Task: estimate the HSE12+SOC result for a TiPtO₄(1 0 0) slab (I4₁md) (thickness t = 9.7 Å) (remark: doubtful: the k-points may have missed a band edge, or a crossing of bands).
Answer: computed band gap 0.29 eV

Task: estimate the HSE03 result for the (110) surface of TaCu (P4/nmm) (7.9 Å film).
Answer: computed band gap 0.00 eV

Task: estimate the GGA-PBEsol result for a ZnAlPS(112̄0) slab (R3m) (thickness t = 9.6 Å).
Answer: computed band gap 1.68 eV

In the lab, bulk RhSn2 (C16, I4/mcm) shows a band gap of 0 eV (a metal, no gap).
Q: What does HSE give for a RhSn₂(3 1 1) slab (Fm3̄m) (thickness t = 11.4 Å)?
A: The computed band gap is 0.00 eV.

Q: What does PBEsol+D3 give for Cs₂MgI₄ (I4/mmm)?
A: The computed band gap is 2.55 eV.

Task: estimate the HSE result for a Cs₂RbNbOF₅(1 0 0) slab (I4mm) (thickness t = 13.3 Å).
Answer: computed band gap 0.00 eV

Task: estimate the OFR2 result for U2W (I4/mmm).
Answer: computed band gap 0.00 eV

In the lab, bulk GeP (C2/m) shows a band gap of 0.9 eV.
Q: What does HSE12 give for a 2D slab of GeP (R3m) (4-layer stack)?
A: The computed band gap is 0.95 eV.

Task: estimate the HSE result for a Rb₂LiTiCl₆(101̄0) slab (P3̄m1) (thickness t = 6.0 Å) (remark: doubtful: the cells may differ in a second way, such as a distortion that only some of them made, so their differences needn't come from the stated change).
Answer: computed band gap 2.69 eV

Task: estimate the GGA-PBEsol result for a HfTa₃C₂As₂(112̄0) slab (P3m1) (thickness t = 6.6 Å).
Answer: computed band gap 0.00 eV

Task: estimate the HSE result for a film with its surfaces parallel to the (112̄0) planes of PdAuCuSn₂ (thickness ≈ 9 Å, indices referred to the ordered cell, In substituted for the outermost Sn).
Answer: computed band gap 0.00 eV

Q: What does HSE give for Ir₃RhIn₄ (I4/mmm)?
A: The computed band gap is 0.00 eV.

Q: What does HISS give for Sr₃BeN₂O (P4/mmm)?
A: The computed band gap is 2.62 eV.

Q: What does HSE give for a BaSrAu₄(112̄0) slab (P6/mmm) (thickness t = 4.8 Å)?
A: The computed band gap is 0.00 eV.

Task: estimate the evGW0@r2SCAN result for an In₂PBi(1 1 0) slab (I4̄2d) (thickness t = 6.7 Å).
Answer: computed band gap 1.11 eV

Task: estimate the HSE result for a film with its surfaces parallel to the (100) planes of HfNbAg (thickness ≈ 8 Å).
Answer: computed band gap 0.00 eV

Task: estimate the HISS result for a 2D slab of CaMnCl₆ (C2) (2-layer stack).
Answer: computed band gap 2.69 eV

In experiments on bulk Mo2C (hexagonal, L'3 type, P63/mmc), the band gap is 0 eV (a metal, no gap).
Task: estimate the GGA-PBEsol result for a Mo₂C(112̄0) slab (R3̄m) (thickness t = 5.9 Å).
Answer: computed band gap 0.00 eV

Q: What does HSE give for the (100) surface of NbPd7 (I4/mmm) (7.8 Å film)?
A: The computed band gap is 0.00 eV.

Task: estimate the MVS result for a Ta₇Rh₆(101̄1) slab (R3̄m) (thickness t = 8.8 Å).
Answer: computed band gap 0.00 eV

Task: estimate the HSE result for Ca₂SiO₄ (C2/c).
Answer: computed band gap 6.21 eV

Q: What does HSE give for La₈AsP₃Se₄ (C2)?
A: The computed band gap is 0.00 eV.

Q: What does TASK give for the (100) surface of LaScRhSi2 (I-4m2) (8.3 Å film)?
A: The computed band gap is 0.00 eV.

Q: What does r2SCAN+D3(BJ) give for the (001) surface of ScAgTe2 (P-421m) (18.2 Å film)?
A: The computed band gap is 0.88 eV.

Q: What does r²SCAN give for the (11-20) surface of ScSH (P-6m2) (5.2 Å film)?
A: The computed band gap is 1.26 eV.

Task: estimate the DFT-LDA result for a TaNb₂Mo₃(1 1 0) slab (P4/mmm) (thickness t = 6.8 Å).
Answer: computed band gap 0.00 eV

Task: estimate the WC result for Y₅ScAl₄ (P4/mmm).
Answer: computed band gap 0.00 eV

Task: estimate the DFT-LDA result for a 2D slab of RuInI₆ (C2) (1 ML).
Answer: computed band gap 0.00 eV

Task: estimate the r2SCAN+rVV10 result for an Y₂CoZn(1 1 0) slab (Fm3̄m) (thickness t = 7.2 Å).
Answer: computed band gap 0.00 eV

Q: What does r²SCAN give for a MgCd₄Se₂Te₃(0 1 0) slab (Cm) (thickness t = 4.5 Å)?
A: The computed band gap is 2.54 eV.

Q: What does LDA (VWN)+SOC give for a 2D slab of Lu₂SnCl₂ (P3̄m1) (2-layer stack)?
A: The computed band gap is 0.00 eV.

Q: What does DFT-LDA give for a 2D slab of Hf₂ZrNbS₈ (Pm) (2-layer stack)?
A: The computed band gap is 0.00 eV.